| compound | space group | system | measured | functional | remark | result |
|---|---|---|---|---|---|---|
| C2FeHo(111) surface | Amm2, no. 38 | - | - | RPA, on RPBE's structures | - | adsorption energy of CO in the RPA -1.99 eV |
| Ni2PdSi4 | R-3m | (10-17) surface, no spin | - | r2SCAN | - | surface energy 1.6 J/m2 |
| CoInSc2 | P4/mmm, no. 123 | - | - | r2SCAN | - | elongation of the equilibrium shape 1; flatness of the equilibrium shape 1.11; share of the equilibrium shape on its main form of face 41 %; mean surface energy of the equilibrium shape 1.42 J/m²; formation energy of a 5 nm particle -0.252 eV per atom; sphericity of the equilibrium shape 0.95 |
| Bi2Cs3Tl | Ibam, no. 72 | H interstitial defect (H_{i}) | - | the study of a defect (r2SCAN+rVV10, against HSE06's band edges) | - | defect's formation energy in mid-gap, under the growth that favours it 1.01 eV |
| AlB2-type B2Nb | - | - | formation enthalpy -181 kJ/mol (298 K, direct synthesis calorimetry) | LDA | - | formation energy -0.8 eV/atom |
| GaMoO2 | P2/c | - | - | r2SCAN+rVV10 | - | largest atomic moment 0.39 μB; magnetisation 0.00 T; size of the spin polarisation at Fermi level 0.00 % |
| Ba8AgZn7(CO3)8F16 | P-6 | - | - | r2SCAN | the magnetic order is undecided | largest atomic moment 0.51 μB; magnetisation 0.01 T; lead of parallel spins over the best other order 0.0 meV per magnetic atom |
| IrSeSn | P21/c, no. 14 | - | - | HSE06 | - | calculated least direct gap 1.41 eV; calculated band gap with spin-orbit coupling 0.92 eV |
| BiInTa2O8 | P2/c | - | - | r2SCAN | - | formation energy -2.5 eV/atom |
| HfLaO6Sb | P312, no. 149 | - | - | HSE06 | - | calculated band gap 5.2 eV |
| BCu2InS4 | I-4, no. 82 | - | - | r2SCAN | - | electronic permittivity by r2SCAN 7.72 |
| ordered Cd0.75Zn0.25S | P-43m, no. 215 | - | - | G0W0 with the Wannier-Mott model (from r2SCAN) | with the binding by the Wannier-Mott model | calculated optical gap by G0W0 and the Bethe-Salpeter equation 2.55 eV; energy of the lowest direct exciton by G0W0 and the Bethe-Salpeter equation 2.55 eV |
| Ca2V2O7 | P21/c | - | - | r2SCAN | - | density 3.08 g/cm³; energy above competing phases 44 meV/atom; cohesive energy 6.01 eV/atom |
| Ba2GeS4 | P21/m, no. 11 | - | - | DD-r2SCANH with spin-orbit coupling | - | calculated band gap 4.2 eV |
| ordered Ge0.75Si0.25 | P-4m2, no. 115 | H interstitial defect (H_{i}) | - | the study of a defect (r2SCAN, against HSE06's band edges) | - | defect's formation energy in mid-gap, under the growth that favours it 2.07 eV |
| CdCl3Rb(012) surface | Pnma, no. 62 | - | - | r2SCAN+rVV10 | - | surface energy 0.3 J/m2 |
| BiTe | P-3m1, no. 164 | - | - | r2SCAN+D4 | - | net magnetic moment 0.0 μB/atom |
| Sc2TeSe2 | Immm | - | - | HSE06 | - | calculated band gap 1.5 eV |
| Zn12ZrGe5O24 | P1 | - | - | r2SCANh | - | volume 13 Å³/atom |
| Ba24NiZr5O36 | P-3 | - | - | r2SCAN | - | calculated band gap 1.8 eV |
| Al5C3N(21-30) surface | P63/mmc, no. 194 | - | - | r2SCAN | - | surface energy 1.9 J/m2 |
| ordered PbZr0.8Ti0.2O3(110) surface | Cm, no. 8 | - | - | r2SCAN | perhaps lowered by a distortion | surface energy 1.0 J/m2 |
| CuGe12P3Si16 | P1, no. 1 | - | - | HSE06 | - | calculated band gap 0.6 eV |
| Al31InP16Sb16(101) surface | C2, no. 5 | - | - | r2SCAN | - | surface energy 1.0 J/m2 |
| GeSb2Se4 | R3m, no. 160 | - | - | r2SCAN+rVV10 | - | density 5.78 g/cm³; energy above competing phases 45 meV/atom; cohesive energy 3.15 eV/atom |
| Na4Se4Sn | P-421c, no. 114 | - | - | r2SCAN | - | volume 27 Å³/atom |
| Pb2Zr3O8 | C2/m | - | - | HSE06 | - | calculated band gap 4.5 eV |
| As3SbTe6 | P21/m, no. 11 | - | - | the study of doping limits (r2SCAN+rVV10, against HSE06's band edges) | - | n-type doping limit below the conduction-band bottom 0.25 eV; p-type doping limit above the valence-band top -0.06 eV; lower doping limit -0.06 eV |
| B6Ni21Sc2(111) surface | Fm-3m, no. 225 | - | - | RPBE | - | adsorption energy of H by RPBE -0.56 eV; adsorption energy of O by RPBE -0.42 eV; adsorption energy of H less that of O by RPBE -0.15 eV |
| HfMnGe | P-62m | (11-20) surface | - | r2SCAN | - | surface energy 2.1 J/m2 |
| Hf5N6Sc | C2/m, no. 12 | - | - | r2SCAN | - | net magnetic moment 0.0 μB/atom |
| antifluorite Mg2Ge | Fm-3m | - | - | r2SCAN | - | volume 22 Å³/atom |